First-principles data

| Formula | Symmetry | Case | Theory | Remark | Calculated E_gap [eV] | experiment |
|---|---|---|---|---|---|---|
| HfNiAuAl | P3̄m1, No. 164 | (101̄0) surface, film 3.7 angstroms in thickness | r2SCAN+rVV10 | - | 0.00 | - |
| Mg₂C | Fm3̄m, No. 225 | (111) surface, film 12.5 angstroms in thickness | GW (G₀W₀@r2SCAN) | - | 1.66 | - |
| CrSi2-type NbGe₂ | - | (0001) surface, film 11.3 angstroms in thickness | HSE12 | - | 0.00 | bulk NbGe2 (P6222): band gap 0 eV (a metal, no gap) |
| TlHfSe2Cl | P21/m | (100) surface, 8.2 Å film | HSE06 | - | 2.37 | - |
| Ti₃VN₂ | Imma, No. 74 | - | vdW-DF-cx | - | 0.00 | - |
| K2CdSnS4 | I-42m | (001) surface, 6.7 Å film | r2SCAN+D3(BJ) | - | 0.71 | bulk K2CdSnS4 (monoclinic): band gap 2.2 eV |
| Ta2Mo3 | P4/mmm | (110) surface, 9.0 Å film | TASK | - | 0.00 | - |
| PtCu₄Ga | P3̄m1, No. 164 | - | SG4 | - | 0.00 | - |
| Mo4AlS8 | I-4m2 | (001) surface, 14.5 Å film | HSE06 | doubtful | 0.53 | - |
| FeCoPt | I4mm, No. 107 | (110) surface, film 3.8 angstroms in thickness | HSE06 | - | 0.00 | - |
| PrRh3B2 | P6/mmm | - | PBEsol | - | 0.00 | - |
| SrCaZr₂O₆ | Pmn2₁, No. 31 | - | HSE06 | - | 5.53 | - |
| Sr2MgIn2 | P4/mbm | (100) surface, 15.8 Å film | r2SCAN | - | 0.00 | - |
| CaMg₂Cu₂ | C2/m, No. 12 | (010) surface, film 8.1 angstroms in thickness | HSE12s | - | 0.00 | - |
| Cd₆MgZnS₈ | Pm, No. 6 | - | PBE0 | - | 3.09 | - |
| In₂Ga₃As₃Sb₂ | Imm2, No. 44 | - | r2SCAN | - | 0.00 | - |
| Ir₃Si | I4/mcm, No. 140 | (101) surface, film 6.6 angstroms in thickness | r2SCAN | - | 0.00 | - |
| TaCu | P4/nmm, No. 129 | (001) surface, film 15.1 angstroms in thickness | r2SCAN | - | 0.00 | - |
| ZrTa₅Nb₄ | P4/mmm, No. 123 | (101) surface, film 9.7 angstroms in thickness | r2SCAN+SOC | - | 0.00 | - |
| CsAlSe₂ | Ama2, No. 40 | (110) surface, film 13.8 angstroms in thickness | HSE06 | - | 3.27 | - |
| Ti3Fe | Pm-3n | - | HSE06 | - | 0.00 | - |
| Ni5Pt4 | I4/mmm | - | r2SCAN | - | 0.00 | - |
| ScMnGe | I4/mmm, No. 139 | (001) surface, film 20.1 angstroms in thickness | HSE06 | - | 0.00 | - |
| K₄Pd₂Te₃Se | Cm, No. 8 | - | PBEsol | - | 0.87 | - |
| BaGeAs | P6̄m2, No. 187 | (112̄0) surface, film 18.3 angstroms in thickness | HSE06 | - | 0.00 | - |
| CrAl₁₂ | Im3̄, No. 204 | (001) surface, film 7.5 angstroms in thickness | PBEsol+DMFT | - | 0.00 | - |
| WMo₂S₄Te₂ | Cm, No. 8 | two-dimensional crystal, layer count 2 | HSE06+D3 | - | 1.75 | - |
| Ta₅Rh₄Pt | P4/mmm, No. 123 | (110) surface, film 6.0 angstroms in thickness | r2SCAN | - | 0.00 | - |
| Ta₅Te₄ | I4/m, No. 87 | - | PBEsol | - | 0.00 | - |
| InAl₂Se₃ | C2/m, No. 12 | - | HSE06+D3 | - | 1.99 | - |
| TaMo₂N₃ | P3̄1m, No. 162 | (101̄0) surface, film 4.3 angstroms in thickness | PBEsol | - | 0.00 | - |
| AgIn5Sb | I4mm | (100) surface, 8.2 Å film | HSE06 | - | 0.00 | - |